Crystal & Space group & System & Functional & Remark & Result & experiment \\
\hline
L12 InPt$_3$ & Pm$\bar{3}$m & uniaxial strain ε = +2.25% along [111] & DFT-PBEsol & - & volume per atom 16.1 Å^3/atom & unstrained InPt3 (Pm-3m): volume 15.86 Å³/atom (diffraction) \\
beryllium cadmium telluride (BeCd$_2$Te$_3$) & P3m1 & - & DFT-HSE06 & - & computed E$_{gap}$ 1.95 eV & - \\
lutetium tantalum oxide (LuTaO$_4$) & Cmc2$_1$ & - & DFT-PBEsol & - & total (electronic + ionic) dielectric constant 26.1 & LuTaO4 (M'-type fergusonite, P2/a, P2/c): static permittivity 16.2 (ceramic, 300 K, infrared reflectivity fit) \\
indium gallium phosphide (InGa$_6$P$_7$) & Imm2 & - & MACE-MPA-0 (machine-learned potential) & - & lowest Γ-point phonon frequency excluding acoustic modes (imaginary reported as negative) 57.99 cm-1 & - \\
Sr2In2Si2PN5 & P1 & - & r²SCAN+SOC & - & volume per atom 15.9 Å^3/atom & - \\
manganese gallium fluoride (MnGaF$_6$) & R$\bar{3}$ & - & PBEsol+DMFT & - & max. long-lived d moment (PM state) 3.906 Bohr magnetons; largest instantaneous d-shell moment m$_{inst}$ 3.950 Bohr magnetons & - \\
ordered Sn$_{0.25}$Si$_{0.75}$O$_2$ & Cmmm & - & G0W0+BSE & - & refractive index at 589 nm including excitonic effects 1.801 & - \\
double perovskite TaLa$_2$NaO$_6$ & - & - & DFT-HSE06 & - & minimum distance from Na to its nearest neighbors 2.329 Å; longest Na–X distance (X = first-shell neighbor) 2.391 Å & - \\
Au$_3$Na$_2$KSbP & R3m & - & DFT-PBEsol & - & ΔH$_f$ -0.39 eV atom⁻¹ & - \\
L12 Fe3Ga & Pm-3m & +3% shear strain between [001] and [110] & DFT-HSE06 & without LO-TO splitting & top zone-centre optical mode 300 cm-1 & - \\
Zr$_2$CoNi intermetallic & P2$_1$/m & biaxial ε$_∥$ = +1%, (001) plane & r²SCAN+rVV10 & - & DOS within ~0.2 eV of E$_F$ 0.802 states/eV per atom; E(ε) − E(0) 1.514 meV/atom; ⟨σ$_∥$⟩ (tension positive) 1.410 GPa & - \\
Ag$_2$CaGeS$_4$ & I222 & - & v2-sregTM & - & orientationally averaged effective hole mass (harmonic average) 0.417 m_e & - \\
NaSr2AcTe2Se2 & P2/m & +1% uniaxial strain along [010] & DFT-PBEsol & - & computed smallest valence-to-conduction band gap at the same k-point 1.206 eV & - \\
Mo & Im$\bar{3}$m & uniaxial strain ε = -1% along [110] & DFT (LDA) & - & DOS within ~0.2 eV of E$_F$ 0.624 states/eV per atom; avg. Fermi velocity v$_F$ 8.159 10⁵ m/s; direction-averaged Drude plasma frequency 9.116 eV; ⟨ρλ⟩ (orientational average) 5.630 10⁻¹⁶ Ω m²; E(ε) − E(0) 1.614 meV/atom; σ$_{uniaxial}$ (tensile > 0) -3.188 GPa & Mo (Im-3m): product of resistivity and mean free path 6.2 10⁻¹⁶ Ω m² (film, 295 K, by Fuchs' model, Fuchs-Sondheimer fit of resistivity against thickness); unstrained Mo (Im-3m): plasma energy 7.2 eV (295 K, Drude fit) \\
V2TaSn & Cmcm & -2.25% biaxial strain in the (001) plane, other dimensions held & PET-OMat-S (machine-learned potential) & - & E(ε) − E(0) 19.23 meV/atom; ⟨σ$_∥$⟩ (tension positive) -8.852 GPa & - \\
Co$_2$YSiAs & I4mm & keeping the YCo$_2$SiP lattice & rev-vdW-DF2 & - & DOS within ~0.2 eV of E$_F$ 0.732 states/eV per atom; spin polarization near E$_F$ 18.25 %; maximum spin magnetic moment on a single atom 0.231 Bohr magnetons & - \\